DFT results

MoRuN2 in C2/c by MACE-MPA-0 (machine-learned potential) (remark: doubtful: the cells may differ in a second way, such as a distortion that only some of them made, so their differences needn't come from the stated change) → V/N 10 Å^3/atom
SiC2O6 in C222 by SevenNet-0+D3(BJ) (machine-learned potential) → V/N 10 Å^3/atom
cubic diamond (carbon) by DFT (PBEsol) → V/N 6 Å^3/atom [measured: volume 5.67 Å³/atom (diffraction)]
MgCdZn2O4 in P3m1, 40% unlike-species pairs, P3m1 ordering by DFT (PBEsol) → V/N 13 Å^3/atom
BaNbO2S in P4/mmm by LAK → V/N 18 Å^3/atom
2H-elemental silver, +2.4% (10-10) biaxial strain by EAM (force field) → V/N 18 Å^3/atom [measured: unstrained Ag (P63/mmc): volume 17.81 Å³/atom (diffraction)]
CoNbSi2 in Pmmm by DFT (PBE) → V/N 13 Å^3/atom
TiWAl6 in P4/mmm, -0.8% (001) biaxial strain by DFT (PBE) → V/N 15 Å^3/atom